Calculated properties

Compound & Space group & System & Functional & Remark & Result & observed \\
\hline
monoclinic K₂Cd₂SnTe₄ & C2/m, #12 & - & r2SCAN+SOC & - & V/N 35.3 A^3/atom & - \\
CsRbAu2F8 & Imm2 & - & PBEsol & without LO-TO splitting & highest-frequency Γ mode without LO–TO splitting 586 1/cm & - \\
orthorhombic V₂B₃ & Cmcm, #63 & -2% biaxial strain in the (001) plane & MACE-MPA-0 (machine-learned potential) & - & V/N 8.1 A^3/atom & unstrained V2B3 (Cmcm): volume 8.41 Å³/atom (diffraction) \\
orthorhombic GaInNAs & Pmn2₁, #31 & - & r2SCAN+rVV10 & - & electronic density of states near the Fermi level (within about 0.2 eV) 0.015 states/eV per atom & - \\
monoclinic Ge₇Si & Cm, #8 & +4.5% shear strain between [100] and [010] & r²SCAN & - & E(ε) − E(0) 6.804 meV atom⁻¹; shear stress τ 2.159 GPa & - \\
trigonal Sc₃As₂S & P3̄m1, #164 & - & rSCAN & - & electronic density of states near the Fermi level (within about 0.2 eV) 0.298 states/eV per atom & - \\
2H-SnS₂ & P3̄m1, #164 & -2% uniaxial strain along [1-100] & DD-PBE0 & - & calculated bandgap energy 2.14 eV & unstrained SnS2 (berndtite, P-3m1): band gap 2.1 eV \\
rhombohedral Li₅HF₄ & R3̄m, #166 & +2% biaxial strain in the (0001) plane & r²SCAN & - & E(ε) − E(0) 3.227 meV atom⁻¹; average in-plane stress (tensile positive) 3.118 GPa & - \\
WPt3 & I4/mmm & at 5 GPa & HSE06 & without LO-TO splitting & highest-frequency Γ mode without LO–TO splitting 193 1/cm & - \\
tetragonal V₂Cr₃ & I4/mmm, #139 & -1% biaxial strain in the (110) plane & PBEsol & - & calculated bandgap energy 0.00 eV & - \\
orthorhombic Li₂H₄O₂BrI & Pmm2, #25 & -1% uniaxial strain along [001] & evGW@r2SCAN & - & calculated smallest valence-to-conduction band gap at the same k-point 7.266 eV & - \\
cubic TiTaMnIr & F4̄3m, #216 & - & RPA@PBEsol & doubtful: it includes the strain energy of another functional's geometry & formation energy -0.50 eV per atom & - \\
Sr2Ca4TeSeS4 & C2 & - & r²SCAN & - & V/N 26.7 A^3/atom & - \\
LaIn2 & Imma & - & revTPSS & doubtful: it includes the strain energy of another functional's geometry & formation energy -0.55 eV per atom & - \\
hexagonal RhSn & P6₃/mmc, #194 & on the lattice of RhBi & WC & - & electronic density of states near the Fermi level (within about 0.2 eV) 0.487 states/eV per atom; mean Fermi speed 6.305 10⁵ m/s & - \\
CaLi2Zn2 & I4/mmm & on the lattice of CaCu2Zn2 & r²SCAN & - & average nearest-neighbor distance 2.581 Å; mean Li-site bond distance (CN = 5) 2.459 Å & - \\